crystal	space group	case	functional	remark	result	lab value
Bi2YLu	C2/m	-	MACE-MPA-0 (machine-learned potential)	-	average volume per atom 31.0 Å^3/atom	-
ZnCu2SiS2Te2	C2	+1.5% isotropic strain within the (001) plane	PBEsol	-	average volume per atom 21.7 Å^3/atom	-
Al2CuPtRu2	C2	-	PET-OMat-S (machine-learned potential)	-	G_VRH 76.89 GPa; VRH Young's modulus 203.5 GPa; Voigt-Reuss-Hill Poisson ratio ν_VRH 0.323; isotropic aggregate VP 5.377 km s⁻¹; vt (polycrystal) 2.747 km s⁻¹; θD from the mean sound velocity 380.3 K	-
ReVS3Te	P3m1	-	rVV10	-	density of states within about 0.2 eV of the Fermi energy 0.875 states/eV per atom; G_VRH 30.29 GPa; VRH Young's modulus 77.17 GPa; elastic tensor component C11 148.6 GPa; elastic tensor component C12 30.77 GPa; elastic tensor component C13 28.23 GPa	-
AlBP2	Pmn21	+2.4% strain applied along the [001] axis	LDA	-	elastic strain energy 5.721 meV per atom; axial stress under uniaxial loading (tensile positive) 4.996 GPa	-
ZnRb2F6	Fm-3m	fixed Rb2HgF6 cell	vdW-DF-cx	without LO-TO splitting	maximum zone-center phonon frequency (no LO-TO splitting) 430 1/cm	-
ordered K0.5Li2.5Bi	P3m1	-	PBEsol	-	G_VRH 12.52 GPa; VRH Young's modulus 30.49 GPa; elastic tensor component C11 52.17 GPa; elastic tensor component C12 12.01 GPa; elastic tensor component C13 4.53 GPa; elastic tensor component C33 26.48 GPa	-
Mn2OSe	Fdd2	-	PBEsol	doubtful: it relaxed to a cell whose proportions differ from the given one's by over 8%	conduction-band effective mass 1.42 m_0	-
tetragonal GaAgS2	-	-3% isotropic strain within the (110) plane	HSE06	-	cell parameter a 5.769 angstrom; lattice parameter c 10.15 angstrom; density 4.761 g/cc; mean nearest-neighbour distance 2.332 angstrom; shortest bond length from Ag to its first coordination sphere 2.528 angstrom; largest Ag–ligand distance in the first coordination shell 2.566 angstrom	unstrained GaAgS2 (chalcopyrite, I-42d): a = 5.763, c = 10.313 Å (single crystal, 298 K, single-crystal x-ray diffraction), density 4.7 g/cm³ (298 K)
Al4Ag	R-3m	-	HSE06	-	average volume per atom 16.5 Å^3/atom	-
Sn2ZrS5Se	P3m1	+1.6% isotropic strain within the (0001) plane	rVV10	without LO-TO splitting	maximum zone-center phonon frequency (no LO-TO splitting) 315 1/cm	-
HfSeH2	R3m	-	rev-vdW-DF2	-	average volume per atom 11.8 Å^3/atom	-
MgBa2	I4/mmm	fixed Ba2Al cell	vdW-DF2	-	density of states within about 0.2 eV of the Fermi energy 1.266 states/eV per atom; average vF 3.244 10⁵ m/s	-
Sc6CuAuIn4	I4/mmm	-	LDA	-	calculated energy gap 0.00 eV	-
V3CuAg	Cmcm	-	HSE06	-	average volume per atom 13.8 Å^3/atom	-
Ca2AgIn	P4/mmm	-	PBEsol	doubtful	average vF 4.923 10⁵ m/s	-